- F1 Lu1 S1 (R-3m): r²SCAN enthalpy of formation -3.23 eV atom⁻¹
- CrGe8As7Te20 (Cm): r²SCAN+rVV10 enthalpy of formation -0.04 eV atom⁻¹
- Dy1 O4 Pa1 (I41/amd): r²SCAN enthalpy of formation -4.04 eV atom⁻¹
- Ba7 O32 V1 W8 (P1): r²SCAN enthalpy of formation -2.78 eV atom⁻¹
- GdPaAs2 (P4/mmm): r²SCAN enthalpy of formation -1.47 eV atom⁻¹
- C16 Ta8 Ti1 Tm7 (P-1): PBEsol enthalpy of formation -0.65 eV atom⁻¹
- Ni1 S4 Zr2 (Cm): r²SCAN enthalpy of formation -1.57 eV atom⁻¹
- O3-LiMoO2: r²SCAN+rVV10 enthalpy of formation -2.05 eV atom⁻¹
- Ag4 Cd1 Ge2 S7 (Cc): r²SCAN+rVV10 enthalpy of formation -0.37 eV atom⁻¹
- Ba4 Bi3 Mg1 O12 (Im-3m): HSE06 enthalpy of formation -1.90 eV atom⁻¹
- K1 Na1 O3 Ti1 (C2/c): r²SCAN enthalpy of formation -2.68 eV atom⁻¹
- F48 P16 Pd3 Sn1 (R3m): r²SCAN+rVV10 enthalpy of formation -2.38 eV atom⁻¹
- In4Te3 (Pnnm): HSE06 enthalpy of formation -0.37 eV atom⁻¹; vs expt.: formation enthalpy = -235.5 kJ/mol (powder, 298.15 K, bomb calorimetry of the reaction with Te to InTe)
- Ba5 O14 V5 (Cm): r²SCAN+rVV10 enthalpy of formation -3.04 eV atom⁻¹
- Cu2 Ga3 Y3 (Cmcm): r²SCAN enthalpy of formation -0.61 eV atom⁻¹
- As4 Be1 Mg1 Si2 (I-4): r²SCAN+rVV10 enthalpy of formation -0.31 eV atom⁻¹